DFT results

HSE06@PBE gives Al4P3As in Cm (-3.6% uniaxial strain along [010], other dimensions held) a calculated band gap of 1.83 eV.

HSE06 gives defect chalcopyrite CdIn2Te4 in I-4 a calculated band gap of 1.55 eV. Experiment gives it a band gap of 1.26 eV.

HSE06 predicts that lanthanum aluminum tantalum oxide (LaAlTa2O8) in C2, no. 5 (-1% biaxial strain in the (100) plane) has a calculated band gap of 4.93 eV.

PBE gives Sr6CN2Te in P4/mmm, no. 123 (at 2 GPa) (remark: doubtful: the gap is so narrow that the bands may be crossed or inverted) a calculated band gap of 0.14 eV.

LDA gives yttrium oxytelluride in I4/mmm, no. 139 a calculated band gap of 1.02 eV.

HSE06 predicts that HfPtGe in F-43m (on the lattice of TiPtGe) has a calculated band gap of 1.78 eV.

LDA gives SrVS3 in P63/mmc (on the lattice of BaVS3) a calculated band gap of 0.00 eV.

PBE+D4 gives cubic KCdF3 in Pm-3m a calculated band gap of 3.07 eV.

LDA gives tantalum vanadium rhenium sulfide (TaV2ReS8) in P2/m, no. 10 (on the lattice of TaW2ReS8) a calculated band gap of 0.00 eV.

HSE06@PBE predicts that strontium zirconium hafnium oxide (Sr2ZrHfO6) in I4/m, no. 87 has a calculated band gap of 5.65 eV.

WC predicts that rock-salt yttrium monoselenide in Fm-3m, no. 225 (+2.4% biaxial strain in the (001) plane) has a calculated band gap of 0.00 eV. Measurements on unstrained YSe (Fm-3m) find a band gap of 0 eV (a metal, no gap).

GW (G0W0@PBE) gives gallium(III) nitride in P63/mmc, no. 194 a calculated band gap of 2.41 eV. Experiment gives GaN (P63mc) a band gap of 3.34 eV.

PW91 predicts that KNbSe2 in P63/mmc has a calculated band gap of 0.67 eV.

HSEsol predicts that ordered Sc0.75Ga0.25N in R-3m, no. 166 has a calculated band gap of 1.48 eV.

PBE gives ordered RuGe0.25Si0.75 in Pm, no. 6 (on the lattice of Pt4GeSi3) a calculated band gap of 0.00 eV.

HSE06@PBE gives ordered Ge0.5Si0.5O2 in P21, no. 4 (+1.5% shear strain between [001] and [010]) a calculated band gap of 5.91 eV.